Calculated properties

Within PET-OMat-S (machine-learned potential), Zr2Nb2N3 [I4/mmm] is found to have an average volume per atom of 12.9 Å³/atom.

Within DFT (r2SCAN), CuPt [P4/mmm] (+1.5% shear strain between [100] and [001]) is found to have a mean distance to the closest neighbouring atom of 2.564 Å, a minimum first-shell distance around Pt of 2.618 Å and a maximum first-shell Pt–neighbour separation r_max of 2.838 Å.

V2Nb3TaN6 [P3m1] was studied in DFT (PBEsol), where its electronic DOS in a window of about ±0.4 eV centered on the Fermi energy equals 0.173 states/eV per atom.

Within DFT (PBE), NiTaO4 [Cmmm] is found to have an electronic DOS in a window of about ±0.2 eV centered on the Fermi energy of 0.333 states/eV per atom, a spin polarization near the Fermi level of 25.30 %, a GH of 75.20 GPa, a Young's modulus (Voigt–Reuss–Hill average) of 191.0 GPa, a maximum atom-resolved spin moment of 0.903 μB and a Poisson's ratio (Voigt–Reuss–Hill average) of 0.270.

Within GW (G₀W₀@PBE), h-ScN [P63/mmc] is found to have a calculated band gap of 1.43 eV. As measured, ScN (Fm-3m) has a band gap of 0.9 eV.

Within DFT (PBE), V2ZnO6 [C2] ((001) in-plane biaxial strain of +0.75%) is found to have a hole effective mass mh* harmonically averaged over directions of 2.478 m_0.

Within DFT (PBEsol), cubic CdRbF3 [Pm-3m] (at the lattice parameters of CsCdF3) is found to have a mean distance to the closest neighbouring atom of 2.421 Å and a mean distance d_avg of the 12 nearest atoms from the Rb site of 3.162 Å.

Within DFT (r2SCAN), wurtzite MgTe [P63mc] (+0.5% biaxial strain in the (0001) plane) is found to have an average volume per atom of 33.9 Å³/atom. Experimentally, unstrained MgTe (P63mc) has a volume of 33.00 Å³/atom (diffraction).

ZnPbS2 [R-3m] was studied in DFT (PBEsol), where its enthalpy of formation equals -0.50 eV per atom.

Within DFT (r2SCAN), NbTiC [P3m1] ((0001) in-plane biaxial strain of -1%) is found to have a calculated band gap of 0.00 eV.

MgZnCl4 [C2/m] (+0.8% biaxial strain in the (100) plane) was studied in PBEsol+D3, where its calculated lowest direct bandgap equals 4.560 eV.

Within PET-OMat-S (machine-learned potential), Al [Im-3m] (remark: doubtful: the cell is unstable against strain in DFT) is found to have an elastic constant C11 of 18.95 GPa, an elastic constant C12 of 89.48 GPa and an elastic constant C44 of 24.45 GPa.

AlGaSc2O6 [Cm] was studied in WC, where its average volume per atom equals 11.0 Å³/atom.

Within HSE06@PBE, Ba2BiSbO6 [Fm-3m] (+2.4% biaxial strain in the (001) plane, other dimensions held) is found to have a calculated lowest direct bandgap of 3.883 eV.

Within PET-MAD-S 1.6 (machine-learned potential), In5S5Cl [P21/m] ((001) in-plane biaxial strain of +2.25%) is found to have an average volume per atom of 24.7 Å³/atom. Experiment gives unstrained In5S5Cl (P21/m) a volume of 23.65 Å³/atom (diffraction).

Within DFT (PBE), In5Sb4Bi [I-4m2] is found to have an average volume per atom of 37.2 Å³/atom.